DFT results

r²SCAN predicts that BaSn2AsN in C2221 has a net magnetic moment μ of 0.00 μ_B/atom.
r²SCAN predicts that tetragonal Mn2GaPo in I4/mmm, tetragonal has a K0 of 25 GPa.
r2SCAN+U+rVV10 predicts that monoclinic Sn3VO5 in C2/m, monoclinic has a volume per atom of 15.0 Å³/atom.
r²SCAN gives triclinic KSiNH4F14 in P1, triclinic a shear modulus of 5 GPa and a Young's modulus E of 13 GPa.
r2SCAN+rVV10 predicts that monoclinic CuInSn2SiN4 in Cc, monoclinic has a net magnetic moment μ of 0.00 μ_B/atom.
r²SCAN predicts that tetragonal Co2PdIn2 in I4/mmm, tetragonal has a theoretical density of 9.07 g/cm^3, a decomposition energy (negative if stable) of 279 meV per atom, an E_coh of 3.68 eV atom⁻¹ and a Fermi-level density of states of 0.47 per eV per atom.
r²SCAN gives monoclinic W2SiO6 in C2/m, monoclinic a formation energy from the elements of -2.35 eV atom⁻¹.
r2SCAN+DMFT at 600 K with a fixed double counting gives Nb2MnPd in I4/mmm (double counting: fixed, bands: r2scan, kelvin: 600) a DMFT magnetic-ion character of the band-edge states (lesser of the two edge values, 0 if there is no gap or a broad band defines it) of 0.00 %.
r2SCAN+U predicts that Fe3Ti2SiO10 in P1 has a volume per atom of 12.0 Å³/atom.
r²SCAN gives V14Fe3B2 in Cmmm a shear modulus of 72 GPa and a Young's modulus E of 189 GPa.
r²SCAN predicts that hexagonal NiAl2 in P-62m, hexagonal has a formation energy from the elements of -0.44 eV atom⁻¹.
r2SCAN+rVV10 gives orthorhombic Rb2PdCr2Te4 in Fmmm, orthorhombic a theoretical density of 5.20 g/cm^3, a decomposition energy (negative if stable) of 56 meV per atom and an E_coh of 3.29 eV atom⁻¹.
HSE06 gives RbNaLiMn3P3 in P4mm a theoretical Eg^dir of 1.81 eV.
r²SCAN gives cubic hafnium dodecaboride (HfB12) in Fm-3m, cubic a theoretical density of 5.11 g/cm^3, a decomposition energy (negative if stable) of 52 meV per atom, an E_coh of 6.40 eV atom⁻¹ and a Fermi-level density of states of 0.10 per eV per atom.
r2SCAN+rVV10 gives orthorhombic VCu2Bi in Pmm2, orthorhombic a theoretical density of 9.46 g/cm^3, a decomposition energy (negative if stable) of 35 meV per atom, an E_coh of 3.92 eV atom⁻¹ and a Fermi-level density of states of 0.38 per eV per atom.
HSE06 gives rhombohedral Ba3B2Te6 in R-3c, rhombohedral a theoretical band gap of 2.39 eV.
r2SCAN+rVV10 predicts that cubic Na2OsF7 in Fd-3m, cubic has a theoretical Eg^dir of 2.20 eV.
r²SCAN gives orthorhombic molybdenum oxydichloride (MoOCl2) in Immm, orthorhombic a dominant hopping parameter t for the frontier d bands of 0.674 eV, a variation in orbital energy among the frontier d orbitals of 4.46 eV, a frontier d-band width W of 6.90 eV and a dimensionality of the network of ions linked by large transfer integrals of 2.
r2SCAN+U gives orthorhombic BaYNiO4 in Cmcm, orthorhombic (remark: the magnetic order is undecided) a maximum on-site magnetic moment of 1.26 Bohr magnetons, a net magnetization of 0.13 T, a modulus of the electron spin polarization P(EF) of 100 % and a magnetic energy difference ΔE = E_other − EFM (lowest-energy other order) of 2 meV per magnetic atom.
r2SCAN+U predicts that monoclinic Cu6B12O25 in C2, monoclinic has a theoretical band gap of 1.13 eV.
In experiments on Li2BeCl4 (phase not stated), the formation enthalpy is -1320 kJ/mol (298 K). r2SCAN0 predicts that trigonal Li2BeCl4 in P-3m1, trigonal has a formation energy from the elements of -1.93 eV atom⁻¹.
r²SCAN predicts that rhombohedral Li2Sc3P3S in R3m, rhombohedral has a formation energy from the elements of -1.60 eV atom⁻¹.
r2SCAN+rVV10 predicts that monoclinic Ag2In2Te3S in C2, monoclinic has a K0 of 45 GPa.
r2SCAN+rVV10 gives Y2Cr2S5 in Pna21 a volume per atom of 19.9 Å³/atom.
HSE06 gives monoclinic BeV2O6 in C2, monoclinic a theoretical Eg^dir of 3.92 eV, a theoretical density of 2.53 g/cm^3 and a decomposition energy (negative if stable) of -28 meV per atom.
r2SCAN+U+rVV10 predicts that orthorhombic CrRuSbO7 in C2221, orthorhombic (remark: the magnetic order is undecided) has a maximum on-site magnetic moment of 2.37 Bohr magnetons, a net magnetization of 0.02 T, a modulus of the electron spin polarization P(EF) of 36 % and a magnetic energy difference ΔE = E_other − EFM (lowest-energy other order) of -33 meV per magnetic atom.
PBEsol predicts that hexagonal TiCrAs in P-62m, hexagonal has a K0 of 195 GPa.
Experiment gives CuAl2O4 (Fd-3m) a volume of 9.33 Å³/atom (diffraction). r2SCAN+U gives tetragonal copper aluminate (CuAl2O4) in I-4, tetragonal a volume per atom of 11.9 Å³/atom.
r²SCAN gives orthorhombic K4TlAgS4 in I222, orthorhombic a K0 of 24 GPa.
r2SCAN+U gives monoclinic Fe3SnO5F3 in Pm, monoclinic a K0 of 160 GPa.
r2SCAN+U gives monoclinic Na3HfWO5 in C2/m, monoclinic a volume per atom of 12.0 Å³/atom.
r2SCAN+rVV10 predicts that monoclinic Bi4Se5 in C2/m, monoclinic has a formation energy from the elements of -0.24 eV atom⁻¹.